Simulation summary

VASP (PBE) gives solute Zr in host Al (T = 520 °C, +1.5 GPa applied) (remark: positive pressure is hydrostatic tension) an exchange activation energy of 1.02 eV, an attempt frequency of 5.18 THz, a solute tracer diffusion activation energy of 1.66 eV and a log₁₀ D_solute (cm²/s) of -12.19. r2SCAN+rVV10, against HSE06's band edges gives interstitial H in TlYSe2 (space group R-3m) a defect donor level below the conduction band edge of 1.47 eV, a Hi acceptor level above the VBM of 0.29 eV and an ionisation energy of the defect's deepest level with respect to the closer band edge of 0.29 eV. r2SCAN+U, at the ground state's structure predicts that strontium hydride chloride (SrHCl) (space group P4/nmm, #129) has a Eu²⁺ 5d level depth below the CBM (est.) of 0.20 eV. r2SCAN gives ScCo6P4 (space group P-6m2, #187) a mean atomic volume of 11 A^3/atom. r2SCAN+rVV10 predicts that YBi2O4Cl(001) (space group P4/mmm, #123) has an E_vac − E_VBM (semilocal DFT) of 6.92 eV and an EA (semi-local DFT) of 5.12 eV. HSE06 with charge correction, and PBE+U band edges corrected to HSE06 predicts that Al16Ga20N36 containing barium as an impurity has a trap energy measured from the top of the valence band of 1.547 eV. VASP (PBEsol with hybrid band edges) predicts that GaSb doped to 10^20.4 cm⁻³ with beryllium and grown at 700 °C with the anion chemical potential a fraction 0.8 of the way from the anion-poor to the anion-rich limit has a log10 of the free hole concentration p in cm⁻³ of 20.40, an acceptor transition level relative to the VBM of 0.0101 eV, a log10 concentration at the solubility limit (at./cm³) of 20.04 and a supersaturation of the dopant of 0.214 eV. r2SCAN gives the (001) surface of HfZr2 (space group Cm) (another cut) a γ_surf of 1.9 J/m2. HSE06 gives CuNbCl6 (space group Cm, #8) a calculated minimum vertical gap between the valence and conduction bands of 2.43 eV. Our DFT code (r2SCAN) gives beryllium-doped GaAs with a dopant concentration of 10^15.4 cm⁻³, annealed at 450 °C after growth at 600 °C, an anion share of 0.5 and a hydrogen partial pressure of 10^−1 bar a log10 of the free hole concentration p in cm⁻³ of 15.40 and a supersaturation of the dopant of -1.45 eV. PBE gives hcp scandium (space group P6_3/mmc, #194) a ΔEf of 0.0 eV/atom. r2SCAN gives lanthanum oxyselenide (La2O2Se) (space group P-3m1, #164) a static dielectric constant for point-charge screening of 16.1. r2SCAN gives pyrochlore lutetium stannate a net magnetic moment μ of 0.0 Bohr magnetons per atom. r2SCAN predicts that RaBaPt2Si2 (space group P21) has a mean atomic volume of 25 A^3/atom. PBE gives CsCu4Au6 (space group P-31m, #162) a ΔEf of 0.0 eV/atom. r2SCAN predicts that Ti3Nb7Ge6 (space group P-62m, #189) (remark: the magnetic order is undecided) has a max. atomic moment of 0.34 Bohr magnetons, a volume magnetization μ0M of 0.10 T, a Fermi-level spin polarization magnitude of 10 % and an energy change from FM to the most stable non-FM ordering of 1 meV per magnetic atom. r2SCAN+rVV10 gives CsMo2As2 (space group I4/mmm) a density of 6.58 g/cm3, an energy above the convex hull of competing phases of 10 meV/atom, a cohesive energy of 4.17 eV/atom and a DOS(EF) of 0.14 per eV per atom. r2SCAN gives LaDySi(210) (space group Pnma, #62) a vacuum work function of 3.3 eV. PBEsol ΔSCF, scaled to measurement gives fluorite-type strontium bromide a lowest Ce³⁺ 4f–5d absorption energy of 3.63 eV and an emission energy Eem of the 5d → 4f transition of Ce³⁺ of 3.51 eV. r2SCAN+rVV10 predicts that RaSeS (space group P-1, #2) has a ΔEf of -1.6 eV/atom. Our DFT code (PBEsol) predicts that HfO2: monoclinic HfO2 with 1 O and 3 H added, in charge state −1, structure b96907 has an energy referenced to the starting point of -2.49 eV. Our DFT code (PBEsol) gives Si: the Si(001) surface with 1 B, 2 P and 2 H added, and 2 Si removed, structure 82359b an energy referenced to the starting point of -2.07 eV. PBE predicts that rock salt yttrium monotelluride(100) (space group Fm-3m, #225) has a vacuum work function of 3.2 eV. r2SCAN+rVV10 predicts that K2BeO2 (space group P21/c) has a net magnetic moment μ of 0.0 Bohr magnetons per atom.